{"formula": "VZr2N3", "sg": "I4/mmm, tetragonal", "case": "on the lattice of HfZr2N3", "xc": "PBEsol", "average nearest-neighbor distance [Å]": 2.185, "⟨dNN⟩ (V site, 6-fold coordination) [Å]": 2.255}
{"formula": "rock-salt MgS", "sg": "Fm-3m", "xc": "PET-MAD-S 1.6 (machine-learned potential)", "lattice thermal conductivity at 300 K, averaged over x, y and z [W/m-K]": 17.59, "directionally averaged lattice thermal conductivity at 300 K without isotope scattering [W/m-K]": 18.60}
{"formula": "GaAl3N4", "sg": "I-42m, tetragonal", "case": "-4.5% biaxial strain in the (100) plane", "xc": "PBEsol", "remark": "doubtful", "electron band mass [mₑ]": 0.38}
{"formula": "anti-NiAs-type niobium nitride", "xc": "PET-MAD-S 1.6 (machine-learned potential)", "elastic tensor component C44 [GPa]": 172.2, "isotropic Poisson ratio (VRH)": 0.198, "aggregate compressional wave velocity VP [km s⁻¹]": 7.603, "aggregate shear-wave velocity VS [km s⁻¹]": 4.665, "Debye characteristic temperature from elastic data [K]": 695.2, "measured": "NbN (hexagonal epsilon-NbN, P63/mmc): Poisson's ratio = 0.272 (ceramic, 300 K, ultrasonic interferometry), longitudinal speed of sound = 8.77 km/s (ceramic, 300 K, ultrasonic interferometry), transverse speed of sound = 4.91 km/s (ceramic, 300 K, ultrasonic interferometry), Debye temperature = 738 K (ceramic, 300 K, from elastic constants, ultrasonic interferometry)"}
{"formula": "TiSb2 (titanium diantimonide)", "sg": "I4/mcm, tetragonal", "xc": "WC", "remark": "doubtful", "density of states within about 0.2 eV of the Fermi energy [states/eV per atom]": 0.268}
{"formula": "Y2ZnCu", "sg": "Fm-3m, cubic", "xc": "PBEsol", "VRH shear modulus G [GPa]": 34.35, "E_Hill [GPa]": 88.86, "maximum zone-centre vibrational frequency of the computational cell [cm-1]": 161.7, "mixing energy relative to YZn and YCu in the Pm-3m structure [meV per atom]": 10.98, "isotropic Poisson ratio (VRH)": 0.293, "aggregate compressional wave velocity VP [km s⁻¹]": 4.398}
{"formula": "α-calcium", "case": "at 1.5 GPa", "xc": "PBEsol", "cell volume per atom [Å³/atom]": 37.7, "measured": "Ca (Fm-3m) at ambient pressure: volume = 43.93 Å³/atom (298 K, diffraction)"}
{"formula": "antifluorite potassium hexachloroplatinate(IV)", "sg": "Fm-3m, cubic", "xc": "r2SCAN", "bulk modulus B0 [GPa]": 18}
{"formula": "3C-silicon carbide", "xc": "GW (G0W0@PBE)", "calculated band-gap energy [eV]": 2.22, "measured": "band gap = 2.36 eV (3C, approximate)"}
{"formula": "rock salt strontium selenide", "case": "-2.4% uniaxial strain along [110], other dimensions held", "xc": "revPBE", "hole conductivity effective mass (directional harmonic mean) [mₑ]": 0.447, "E_strain [meV per atom]": 4.429, "uniaxial stress (tension positive) [GPa]": -1.798}
{"formula": "zinc blende indium phosphide", "xc": "PBEsol", "cell volume per atom [Å³/atom]": 25.4, "measured": "volume = 25.41 Å³/atom (diffraction)"}
{"formula": "CaC2-type lanthanum dicarbide", "xc": "WC", "cell volume per atom [Å³/atom]": 16.6, "measured": "volume = 16.95 Å³/atom (diffraction)"}
{"formula": "perovskite potassium magnesium fluoride", "sg": "Pm-3m, cubic", "xc": "PET-MAD-S 1.6+D3(BJ) (machine-learned potential)", "cell volume per atom [Å³/atom]": 12.4, "measured": "volume = 12.67 Å³/atom (diffraction)"}
{"formula": "MgCdSe2", "sg": "P3m1, trigonal", "xc": "PBEsol", "Debye characteristic temperature from elastic data [K]": 200.2}
{"formula": "rhombohedral potassium niobate", "sg": "R3m, rhombohedral", "case": "at 4 GPa", "xc": "WC", "cell volume per atom [Å³/atom]": 12.5, "measured": "KNbO3 (P4mm) at ambient pressure: volume = 12.98 Å³/atom (diffraction)"}
{"formula": "CaCu2Si2", "sg": "I4/mmm", "xc": "LDA", "cell volume per atom [Å³/atom]": 15.3, "measured": "volume = 16.32 Å³/atom (diffraction)"}
{"formula": "InGaAl2N4", "sg": "I-42m", "xc": "PET-OMAD-S+D3(BJ) (machine-learned potential)", "cell volume per atom [Å³/atom]": 11.6}
{"formula": "Hf2Pd", "sg": "I4/mmm, tetragonal", "case": "-1% biaxial strain in the (001) plane", "xc": "r2SCAN", "in-plane ρλ product [10⁻¹⁶ Ω m²]": 12.09, "out-of-plane (c-axis) ρλ product [10⁻¹⁶ Ω m²]": 11.60, "E_strain [meV per atom]": 2.504, "average of the two in-plane principal stresses (tension taken as positive) [GPa]": -1.572}
{"formula": "B2 ScCu", "sg": "Pm-3m", "case": "on the lattice of ScPt", "xc": "PBEsol", "density of states within about 0.2 eV of the Fermi energy [states/eV per atom]": 0.689, "Drude ħω_p (rms average over x, y and z) [eV]": 5.094, "ρ0λ averaged over transport directions [10⁻¹⁶ Ω m²]": 9.908}
{"formula": "BN (boron nitride)", "sg": "F-43m, cubic", "case": "+2.4% uniaxial strain along [001]", "xc": "r2SCAN", "cell volume per atom [Å³/atom]": 6.0, "measured": "unstrained BN (F-43m): volume = 5.91 Å³/atom (diffraction)"}
{"formula": "HfNbC", "sg": "R3m", "xc": "PET-MAD-S 1.6 (machine-learned potential)", "min. optical phonon freq. at Γ (imag. as negative) [cm-1]": 141.9}
{"formula": "YPt2Sn", "sg": "Fm-3m", "xc": "optB88-vdW", "heat of formation [eV per atom]": -0.85}
{"formula": "wurtzite cadmium telluride", "sg": "P63mc, hexagonal", "case": "at 1.5 GPa", "xc": "r2SCAN", "lattice parameter along the a axis [Å]": 4.578, "lattice constant c [Å]": 7.517, "crystallographic density Dx [g/cm3]": 5.843, "average nearest-neighbor distance [Å]": 2.808, "shortest Te nearest-neighbour distance [Å]": 2.808, "longest Te–X distance (X = first-shell neighbor) [Å]": 2.811, "measured": "CdTe (P63mc) at ambient pressure: a = 4.57, c = 7.47 Å; CdTe (wurtzite, P63mc) at ambient pressure: density = 5.9 g/cm³ (300 K)"}
{"formula": "wurtzite cadmium selenide", "xc": "HSE06@PBE", "calculated Eg^dir [eV]": 1.451, "measured": "band gap = 1.7 eV (bulk)"}
{"formula": "cubic barium fluoride", "sg": "Fm-3m, cubic", "case": "at 2.5 GPa", "xc": "PBEsol", "cell volume per atom [Å³/atom]": 18.8, "measured": "BaF2 (Fm-3m) at ambient pressure: volume = 19.86 Å³/atom (diffraction)"}
{"formula": "rock-salt SrS", "sg": "Fm-3m", "case": "+1% uniaxial strain along [001]", "xc": "PBE", "calculated Eg^dir [eV]": 3.068, "measured": "unstrained SrS (NaCl structure, Fm-3m): smallest direct gap = 4.83 eV (2 K, at X)"}
{"formula": "NiAs-type CuSn", "xc": "PBEsol", "density of states within about 0.2 eV of the Fermi energy [states/eV per atom]": 0.309, "mean magnitude of the group velocity on the Fermi surface [10⁵ m/s]": 11.82, "Drude ħω_p (rms average over x, y and z) [eV]": 8.251, "ab-plane unscreened plasma frequency [eV]": 8.571, "c-axis unscreened plasma energy [eV]": 7.572, "ρ0λ averaged over transport directions [10⁻¹⁶ Ω m²]": 8.853}
{"formula": "Ge3Si", "sg": "P3m1, trigonal", "xc": "PBEsol", "VRH shear modulus G [GPa]": 50.41, "E_Hill [GPa]": 123.3, "elastic tensor component C11 [GPa]": 148.1, "elastic tensor component C12 [GPa]": 42.73, "elastic tensor component C13 [GPa]": 28.44, "elastic tensor component C33 [GPa]": 172.7}
{"formula": "TaN (tantalum nitride)", "sg": "P63/mmc, hexagonal", "xc": "PBEsol", "remark": "without LO-TO splitting", "top zone-centre optical mode [cm-1]": 674}
{"formula": "SbAlP2", "sg": "P3m1, trigonal", "xc": "rSCAN", "heat of formation [eV per atom]": -0.15}
{"formula": "Ti3NbN4", "sg": "P4/mmm, tetragonal", "xc": "r2SCAN", "lattice parameter along the a axis [Å]": 3.033, "lattice constant c [Å]": 8.549, "crystallographic density Dx [g/cm3]": 6.176, "average nearest-neighbor distance [Å]": 2.108}
{"formula": "beta-LiAl", "sg": "Fd-3m", "case": "-1% biaxial strain in the (001) plane", "xc": "PBEsol", "phonon contribution to the basal-plane electrical resistivity at 300 K [μΩ·cm]": 34.47, "300 K lattice-scattering resistivity along c [μΩ·cm]": 29.71, "e-ph coupling constant": 0.274, "electronic MFP λe (T = 300 K) [nm]": 12.58, "measured": "unstrained LiAl (Fd-3m): resistivity = 27 μΩ cm (295 K); unstrained LiAl (NaTl type, Fd-3m): resistivity = 10 μΩ cm (approximate value)"}